Calculations on wulfenite (MoPbO4) (space group #88) (geometry optimized with r2SCAN) with DD-r²SCANH with spin-orbit coupling yield a theoretical minimum direct band gap of 4.36 eV. Calculations on hexagonal close-packed Lu with BLYP yield a magnetic moment per atom of 0.00 Bohr magnetons per atom. With HSE06+D3, we obtain for BaGa2Si2O8 (space group C2/c) (remark: of the electrons alone, at long wavelengths) a refractive index of 1.62 and a Δn of 0.0189. With HISS, we obtain for Cs3Sb2I9 (space group P-3m1) (on the r2SCAN+rVV10 structure) a theoretical minimum direct band gap of 2.01 eV. In experiments on TiCaO3 (orthorhombic perovskite, Pnma), the smallest direct gap is 3.5 eV (Gamma-Gamma, approximate). With LDA, we obtain for cubic TiCaO3 a theoretical minimum direct band gap of 2.30 eV. With G0W0@r²SCAN, plus r²SCAN's shift by spin-orbit coupling, we obtain for YNaTe4O10 (space group #133) (geometry optimized with r2SCAN) a theoretical minimum direct band gap of 5.30 eV. Experimentally, NaH (Fm-3m) has a = 4.88 Å (diffraction). With PBE, we obtain for NaH (space group #225) an a of 4.831 angstrom. As measured, FeK2Ge3Se8 (P21) has a volume of 28.22 Å³/atom (153 K, diffraction). Calculations on FeK2Ge3Se8 (space group #4) with BLYP (remark: it relaxed far from the starting structure) yield a V/N of 34.8 A^3/atom.